Compound & Symmetry & Case & Functional & Remark & Result & measured \\
\hline
Cu2CdGeSe2Te2 & Fmm2, no. 42 & ε_[100] = -1.6%, uniaxial & DFT-HSE06 & doubtful & computed band gap 0.59 eV & - \\
NiAu5Ag2 & I4/mmm & - & DFT-PBEsol & - & ρ_calc 16.28 g/cm³; mean nearest-neighbour (NN) spacing 2.795 Å; cell parameter a 3.993 Å; c-axis length 16.11 Å; ⟨d⟩ from the Ni site to its 12 NNs 2.798 Å & - \\
Ir2Cu3Al3 & P3m1, no. 156 & (0001)-plane biaxial strain: +1.5% & DFT-PBEsol & - & DOS within ~0.2 eV of EF 0.311 states/eV per atom; elastic strain energy 6.134 meV/atom & - \\
Sc2Pd4ZnIn & C2 & - & BEEF-vdW & - & DOS within ~0.4 eV of EF 0.574 states/eV per atom & - \\
Ru3As & Pm-3n, no. 223 & - & DFT-r2SCAN & - & DOS within ~0.2 eV of EF 1.615 states/eV per atom & - \\
Pt5Au3 & R-3m, no. 166 & - & SevenNet-0 (machine-learned potential) & - & formation energy 0.06 eV per atom & - \\
YSn2 & P6/mmm & - & DFT-PBEsol & - & formation energy -0.45 eV per atom & YSn2 (Cmcm): formation enthalpy -194.5 kJ/mol, or -0.6721 eV/atom (direct isoperibol calorimetry) \\
delta-NbNi3 & - & ε_[100] = -3%, uniaxial & PET-OMAD-S (machine-learned potential) & - & V/N 11.8 Å3/atom & unstrained NbNi3 (Pmmn): volume 12.44 Å³/atom (diffraction) \\
Hf2FeIr & P4/mmm, no. 123 & - & MACE-MPA-0 (machine-learned potential) & - & bulk modulus B 155 GPa & - \\
MgLa2CrO6 & R-3, no. 148 & (0001)-plane biaxial strain: +0.8% & DFT-PBEsol & - & magnetic moment per atom 0.20 μ_B/atom & - \\
CClF3 & Cmc2_1, no. 36 & at 1 GPa & HSE12 & - & computed Eg (direct) 9.275 eV & - \\
MgPbSSe & R3m, no. 160 & uniaxial strain ∥ [0001]: +2.4%, transverse dimensions constant & DFT-PBEsol & doubtful & mean clamped-ion dielectric constant 10.04; static refractive index n(0) averaged over directions 3.169 & - \\
RbMg4Sb3 & P4/mmm & -1% uniaxial strain along [001] & DFT-r2SCAN & - & V/N 31.1 Å3/atom & - \\
Ba3ZnSe4 & R-3c, no. 167 & - & WC & - & V/N 31.5 Å3/atom & - \\
Sb2InSn & Cmmm, no. 65 & - & DFT-HSE06 & - & computed band gap 0.00 eV & - \\
Ca3Ti2O7 & Cmc2_1, no. 36 & +1.5% (001) biaxial strain, out-of-plane dimension fixed & DFT-r2SCAN & - & mean nearest-neighbour (NN) spacing 2.052 Å; minimum first-shell distance around O 1.932 Å; distance from O to its farthest first-shell neighbor 2.022 Å & - \\
C5H5Br5 & P21/c & at 8 GPa & HSE06+D3(BJ) & - & computed band gap 4.58 eV & - \\
rhombohedral LaGaO3 & R-3c, no. 167 & - & DFT-r2SCAN & - & average electron effective mass 0.49 m_0 & - \\
C2H2N2O & Pnma, no. 62 & at 4 GPa & r²SCAN+D3(BJ)-ATM & - & computed band gap 3.99 eV & - \\
TiTa3Co8 & P3m1, no. 156 & - & PET-OMat-S (machine-learned potential) & - & formation energy -0.25 eV per atom & - \\
hexagonal C40 TiSi2 & - & (10-10)-plane biaxial strain: +1% & r²SCAN+D3(BJ) & - & V/N 13.9 Å3/atom & unstrained TiSi2 (Fddd): volume 14.14 Å³/atom (diffraction) \\
HfFeRhAl & F-43m, no. 216 & - & DFT (LDA) & - & V/N 13.8 Å3/atom & - \\
CdAsP & C2 & at 1 GPa & DFT (LDA) & - & DOS within ~0.2 eV of EF 0.307 states/eV per atom & - \\
TaRe2Ga & P4/mmm & - & PET-OMat-S (machine-learned potential) & without LO-TO splitting & highest-frequency Γ mode without LO–TO splitting 211 cm⁻¹ & - \\